Simulation summary

| compound | symmetry | case | method | remark | result | experiment |
|---|---|---|---|---|---|---|
| ordered PbS0.8Se0.2 | R-3m, #166 | (11-20) face, 4.2 Å thick film | PBEsol | - | surface energy per unit area 0.3 J m⁻² | - |
| B1 InN | - | (001) face, 20.9 Å thick film | PBEsol | - | DOS within ~0.2 eV of EF 0.048 states/eV per atom | - |
| Au5CuSn6 | P-3m1, #164 | - | PBE | doubtful | DOS within ~0.4 eV of EF 0.322 states/eV per atom | - |
| ZrTiN | Cmmm, #65 | - | PBE | - | cell length a 7.033 Å; unit cell dimension b 7.676 Å; c 3.176 Å; crystallographic density Dx 5.931 g cm⁻³; mean nearest-neighbour distance 2.159 Å; minimum distance between any two atoms 2.114 Å | - |
| TiPtSTe3 | Pm, #6 | two-dimensional (2D) nanosheet, 2L | PBE+D3(BJ) | - | DOS within ~0.2 eV of EF 0.237 states/eV per atom | - |
| β-tin-type InSb | I-4m2 | (100) surface, 5.8 Å film | PBEsol+D3(BJ) | - | theoretical bandgap 0.0 eV | bulk InSb (zinc blende, F-43m): band gap 0.23 eV (literature experimental data extrapolated to 0 K) |
| Sr2MgReO6 | Fm-3m, #225 | F at the O position, 1 in every 24 substituted | PBE | - | DOS within ~0.4 eV of EF 0.333 states/eV per atom; spin polarization P close to the Fermi level 68.39 %; net magnetic moment of the simulation cell (spin only) 4.96 Bohr magnetons | - |
| monoclinic Ag2CO3 | - | (001) face, 14.8 Å thick film | HSE06@PBE | - | electron affinity χ 5.1 eV | - |
| Ga5AlP2As4 | R3, #146 | neutral As vacancy (next to 1 Al and 3 Ga), vs. pure elements, 24 atoms/cell | PBEsol | - | E_form 3.2 eV | - |
| ordered Ta0.5Nb0.5Al3 | C2/m, #12 | - | MACE-MPA-0 (machine-learned potential) | - | Voigt–Reuss–Hill shear modulus 116.4 GPa; Hill Young's modulus EH 281.3 GPa | - |
| GeSi5N8 | R-3m | neutral N vacancy (next to 4 Si), 28-atom cell | PBEsol+D3(BJ) | doubtful | net magnetic moment of the simulation cell (spin only) 0.422 Bohr magnetons; largest on-site spin moment 0.075 Bohr magnetons | - |
| Al2PAs | Pmn21 | (100) surface, 7.9 Å film | HSEsol | - | theoretical bandgap 1.9 eV | - |
| RuIr | P-6m2, #187 | - | SevenNet-0 (machine-learned potential) | - | ΔHf 0.0 eV per atom | - |
| GeCSi6 | Cm, #8 | - | PET-MAD-S 1.6 (machine-learned potential) | - | volume per atom 18 Å3/atom | - |
| ordered W0.5Mo0.5S1.75Se0.25 | P3m1, #156 | Bi at the Se position, 1 in every 4 substituted | PBE+D3(BJ) | doubtful: the moment doesn't fit the electron count, so bands are partly filled on this k-mesh | net magnetic moment of the simulation cell (spin only) 0.622 Bohr magnetons; largest on-site spin moment 0.085 Bohr magnetons | - |
| ordered PtGe0.5Si0.5 | P2_1/m, #11 | Zn at the Pt position (site 2 of 2), Zn doping level: 12.5% | PBEsol | - | cell length a 5.626 Å; unit cell dimension b 3.676 Å; c 6.064 Å; mean dopant–neighbour distance over the 10 closest atoms 2.713 Å; ΔV_atom/V_atom 0.751 % | - |
| Fe2Ni3 | C2/m | - | EAM (force field) | - | volume per atom 11 Å3/atom | - |
| ZB InAs | - | (110) face, 6.6 Å thick film | PBE | - | electron affinity χ 4.4 eV | electron affinity 4.9 eV (single crystal, (110) face, photoelectric threshold minus gap) |
| Sc2Ge2Se3S2 | P-3m1, #164 | - | LDA | - | direction-averaged hole mass mh (harmonic mean) 0.771 m0 | - |
| YScInN3 | P3m1, #156 | - | PBE | - | theoretical largest spacing between adjacent energy levels near the Fermi level 0.958 eV; theoretical E_gap (HOMO-LUMO) 0.958 eV | - |
| Cu3PS4 | Pmn21 | neutral Cu-on-P antisite, 32-atom cell, from the pure elements | PET-OMat-S (machine-learned potential) | - | E_form 1.2 eV | - |
| Ga2AlP3 | P3m1 | neutral P vacancy (next to 3 Al and 1 Ga), 24-atom cell | HSE06 | - | theoretical largest spacing between adjacent energy levels near the Fermi level 0.885 eV; theoretical E_gap (HOMO-LUMO) 0.000 eV | - |
| NaSc3HgSb2As2 | Cmm2, #35 | - | PBE | - | crystallographic density Dx 4.551 g cm⁻³; mean nearest-neighbour distance 2.752 Å; cell length a 9.027 Å; unit cell dimension b 9.375 Å; c 6.483 Å; average distance d_avg from Sb to the 5 nearest atoms 2.906 Å | - |
| Na6SbBi | P-6m2, #187 | (11-20) face, 8.1 Å thick film | MACE-MPA-0 (machine-learned potential) | - | surface energy per unit area 0.3 J m⁻² | - |